{"compound": "CaLa2VO6", "space_group": "R-3", "method": "r2SCAN meta-GGA", "a-axis lattice constant [angstrom]": 5.837, "length of lattice vector c [angstrom]": 13.50, "density [g cm⁻³]": 5.814, "average distance from each atom to its closest neighbor [angstrom]": 2.059}
{"compound": "CaAl2B2O7", "space_group": "R32", "method": "r2SCAN meta-GGA", "lowest q = 0 optical phonon frequency ν_opt (minus sign if imaginary) [1/cm]": 32.01, "mean electronic dielectric constant ε∞": 2.397, "long-wavelength index of refraction (isotropic average)": 1.548, "birefringence (ne − no)": -0.069}
{"compound": "ZrTi2O6", "space_group": "Cm", "system": "at 5 GPa", "method": "r2SCAN meta-GGA", "cell volume per atom [Å^3/atom]": 11.3}
{"compound": "TiPdGe", "space_group": "P63/mmc", "method": "DFT-LDA", "cell volume per atom [Å^3/atom]": 14.7, "expt.": "TiPdGe (P-62m): volume 15.52 Å³/atom (293 K, diffraction)"}
{"compound": "C2CuN2S2", "space_group": "P2_1/c", "method": "PBEsol+U+SOC", "largest on-site spin moment [μB]": 0.468, "maximum absolute local orbital moment [μB]": 0.061, "expt.": "C2CuN2S2 (P-1): ordered moment 0.3 μB (for Cu, at 1.4 K, by neutron diffraction, on a powder)"}
{"compound": "HfPdSi", "space_group": "Pnma", "method": "PET-OMAD-S (machine-learned potential)", "bulk modulus K [GPa]": 165}
{"compound": "Hf3ZrTa2Nb2Ge4", "space_group": "C2", "method": "r2SCAN meta-GGA", "electronic density of states near the Fermi level (within about 0.4 eV) [states/eV per atom]": 0.455, "ω_max(Γ) of the simulation cell [1/cm]": 278.3, "ΔH_mix relative to Zr2TaNbGe2 (Immm) and Hf2TaNbGe2 (Immm) [meV per atom]": 0.778}
{"compound": "Sr2Ca2P2S", "space_group": "I4/mmm", "method": "GLLB-SC", "harmonic mean of the directional hole effective masses [mₑ]": 0.638}
{"compound": "MgSbTe2Br", "space_group": "C2/m", "system": "fixed MgSbSe2Br cell", "method": "HSE06 hybrid DFT", "remark": "without LO-TO splitting", "ω_max(Γ) [1/cm]": 344}
{"compound": "Hf2Pd3Ag", "space_group": "P4mm", "system": "-0.5% uniaxial strain along [001]", "method": "BEEF-vdW", "electronic density of states near the Fermi level (within about 0.2 eV) [states/eV per atom]": 0.393, "energy difference ΔE with respect to the unstrained lattice [meV per atom]": 0.214, "uniaxial normal stress (compression negative) [GPa]": -0.836}
{"compound": "Sn3PbSi2", "space_group": "Imm2", "system": "+3.6% biaxial strain in the (100) plane", "method": "PET-OMat-S (machine-learned potential)", "energy difference ΔE with respect to the unstrained lattice [meV per atom]": 17.98, "average in-plane stress (σxx + σyy)/2 (tensile > 0) [GPa]": 2.352}
{"compound": "ZrNbCGe", "space_group": "P-3m1", "method": "r2SCAN meta-GGA", "formation energy [eV per atom]": -0.77}
{"compound": "Ca2InSbO6", "space_group": "C2/m", "method": "r2SCAN meta-GGA", "minimum first-shell distance around O [angstrom]": 1.978, "longest O bond length in the first coordination shell [angstrom]": 2.426}
{"compound": "HfZr2As4", "space_group": "I-42d", "method": "r²SCAN+SOC", "electronic density of states near the Fermi level (within about 0.4 eV) [states/eV per atom]": 0.194, "ΔH_mix relative to Hf3As4 (I-43d) and Zr3As4 (I-43d) [meV per atom]": -0.444}
{"compound": "YZn2AlSi", "space_group": "Imm2", "method": "r2SCAN meta-GGA", "density [g cm⁻³]": 5.203, "average distance from each atom to its closest neighbor [angstrom]": 2.545, "a-axis lattice constant [angstrom]": 4.046, "length of lattice vector b [angstrom]": 4.058, "length of lattice vector c [angstrom]": 10.68, "average nearest-neighbor distance at the 16-coordinate Y site [angstrom]": 3.224}
{"compound": "Cu2HgGeSe2Te2", "space_group": "Fmm2", "method": "r2SCAN meta-GGA", "density [g cm⁻³]": 6.513, "average distance from each atom to its closest neighbor [angstrom]": 2.505, "a-axis lattice constant [angstrom]": 8.478, "length of lattice vector b [angstrom]": 8.515, "length of lattice vector c [angstrom]": 11.49, "average nearest-neighbor distance at the 4-coordinate Hg site [angstrom]": 2.776}